First-principles data

## NiPd$_2$Co (I4/mmm, no. 139)
DFT (LDA) results
MAE per unit volume (positive for easy-axis anisotropy): 0.102 MJ/m³
orbital magnetic moment of the most magnetic element: 0.108 Bohr magnetons
ν$_H$: 0.309
v$_L$ (polycrystal): 5.762 km s⁻¹
polycrystalline transverse sound velocity: 3.028 km s⁻¹
Debye temperature from elastic wave velocities: 437.2 K

## KFeAlH$_6$ (P312, no. 149)
TASK results
remark: doubtful
directionally averaged hole effective mass (harmonic mean): 8.249 m0

## Sc3Ru2Zn4 (C2/m)
DFT-PBEsol results
density of states within about 0.2 eV of the Fermi energy: 0.502 states/eV per atom
polycrystalline shear modulus in the Voigt-Reuss-Hill approximation: 32.18 GPa
Young's modulus (Voigt–Reuss–Hill average): 87.74 GPa
ν$_H$: 0.363
v$_L$ (polycrystal): 4.696 km s⁻¹
polycrystalline transverse sound velocity: 2.177 km s⁻¹

## bismuth niobate (Cmcm, no. 63), in the BiVO$_4$ lattice
DFT (r2SCAN) results
average nearest-neighbor distance ⟨d$_{NN}$⟩: 1.915 Å
mean bond length between the Nb site and its 4 nearest neighbours: 1.843 Å

## NbIr$_2$Al$_3$ (P4/mmm, no. 123), in the NbNi$_2$Al$_3$ lattice
PET-OMat-S (machine-learned potential) results
B$_0$: 273 GPa

## Co4Pd4Ni (I4/mmm)
MACE-MPA-0 (machine-learned potential) results
lowest zone-center optical phonon frequency (negative if imaginary): 87.25 cm⁻¹

## FeCl$_2$F$_6$ (R-3, no. 148), at a pressure of 3 GPa
PBEsol+DMFT results
max. long-lived d moment (PM state): 2.937 Bohr magnetons
largest instantaneous d-shell moment m$_{inst}$: 3.147 Bohr magnetons

## C2H6Hg (P21/c)
r2SCAN+D3(BJ) results
V/N: 10 Å3/atom

## BaSrIn2Sb2 (P-3m1), on the lattice of BaSrAg2Sb2
DFT-PBEsol results
density of states within about 0.2 eV of the Fermi energy: 0.295 states/eV per atom

## MgGa$_2$SnO$_6$ (R3, no. 146)
SevenNet-0 (machine-learned potential) results
polycrystalline shear modulus in the Voigt-Reuss-Hill approximation: 66.94 GPa
Young's modulus (Voigt–Reuss–Hill average): 176.8 GPa
C$_{11}$: 282.9 GPa
C$_{12}$: 138.3 GPa
C$_{13}$: 98.24 GPa
C$_{33}$: 251.2 GPa

## C$_{52}$H$_{46}$S$_4$ (P-1, no. 2)
r2SCAN+rVV10 results
remark: doubtful
directionally averaged hole effective mass (harmonic mean): 7.499 m0

## KSnAs (P63mc), +1% biaxial strain in the (10-10) plane
GW (G0W0@PBEsol) results
calculated smallest direct gap: 0.505 eV

## ScFeC$_2$ (Amm2, no. 38)
SOGGA11 results
total magnetic moment per atom: 0.2 μB/atom

## LaCr$_2$SiGeC (P4mm, no. 99)
hybrid DFT (HSE06) results
polycrystalline transverse sound velocity: 3.803 km s⁻¹
Debye temperature from elastic wave velocities: 501.6 K

## BaZn$_2$As$_2$ (P-3m1, no. 164), -1% biaxial strain parallel to (0001)
PET-OMAD-S (machine-learned potential) results
V/N: 23 Å3/atom
experiment: unstrained BaZn2As2 (Pnma): volume 23.19 Å³/atom (diffraction)

## SrMnSi (P4/nmm, no. 129)
HISS results
total magnetic moment per atom: 1.3 μB/atom

## NbMoCr$_3$C$_2$ (Cm, no. 8), ε_[001] = +1%, uniaxial
DFT-PBEsol results
V/N: 11 Å3/atom

## rock salt niobium carbide, -1.6% biaxial strain parallel to (110)
DFT (LDA) results
density of states within about 0.2 eV of the Fermi energy: 0.362 states/eV per atom
⟨v$_F$⟩: 8.080 10⁵ m/s

## Hg4ZnSeTe4 (R3m)
DFT (r2SCAN) results
lattice parameter a: 4.532 Å
cell parameter along the c axis: 55.56 Å
density: 7.343 g/cm^3
average nearest-neighbor distance ⟨d$_{NN}$⟩: 2.737 Å
shortest Hg nearest-neighbour distance: 2.670 Å
longest Hg bond length in the first coordination shell: 2.843 Å

## Cs$_2$NaSbBr$_6$ (Fm-3m, no. 225)
DFT-PBEsol results
directionally averaged hole effective mass (harmonic mean): 1.604 m0
polycrystalline shear modulus in the Voigt-Reuss-Hill approximation: 8.62 GPa
Young's modulus (Voigt–Reuss–Hill average): 22.18 GPa
C$_{11}$: 36.82 GPa
C$_{12}$: 7.58 GPa

## TaAuGa$_2$ (P4/mmm, no. 123)
hybrid DFT (HSE06) results
V/N: 16 Å3/atom

## rutile TaO2 (P42/mnm)
hybrid DFT (HSE06) results
ΔE$_f$: -2.6 eV/atom

## PbBi$_3$O$_7$ (C222$_1$, no. 20)
DFT-PBEsol results
remark: doubtful: the average over energy may be far from the value at the Fermi level itself, and can even change the other way
density of states within about 0.4 eV of the Fermi energy: 0.304 states/eV per atom

## NbMn$_4$Co (F-43m, no. 216)
hybrid DFT (HSE06) results
remark: doubtful: the cell isn't fully relaxed
V/N: 17 Å3/atom